Computed values

RbTl2F3 in C2/c by r2SCAN+rVV10 -> atomic volume 24.7 Å^3/atom
wurtzite ZnO by r2SCAN+rVV10 -> atomic volume 11.7 Å^3/atom; vs experiment: volume = 11.80 Å³/atom (diffraction)
Ca(N3)2 in Fddd by HSE06 -> atomic volume 13.4 Å^3/atom
Th4Rh4PbSn in P4/m by r2SCAN -> atomic volume 23.1 Å^3/atom
SmPdSb2 in P4/nmm by r2SCAN -> atomic volume 24.3 Å^3/atom
Na6AuSc5O12 in C2/m by r2SCAN -> atomic volume 11.9 Å^3/atom
LuBiO4 in R-3m, spin polarisation off by r2SCAN+rVV10 -> atomic volume 12.1 Å^3/atom
TlBi2CuS4 in P2/m by r2SCAN -> atomic volume 25.0 Å^3/atom
SrCuSi in P63/mmc by r2SCAN -> atomic volume 22.6 Å^3/atom
Ho2RuPt in Fm-3m by r2SCAN -> atomic volume 19.7 Å^3/atom
LaPt3 in Pm-3m by r2SCAN+rVV10 -> atomic volume 18.4 Å^3/atom; vs experiment: volume = 16.91 Å³/atom (diffraction)
LaBi3O4I4 in Amm2 by vdW-DF3-opt2 -> atomic volume 24.9 Å^3/atom
LaOs2Si2 in I4/mmm by r2SCAN -> atomic volume 18.0 Å^3/atom
NpSiTe in P21/m by r2SCAN -> atomic volume 25.7 Å^3/atom
Pd2PtSn3 in Cmcm by r2SCAN -> atomic volume 20.2 Å^3/atom
Mg2ZnCl6 in I-42d by r2SCAN -> atomic volume 27.8 Å^3/atom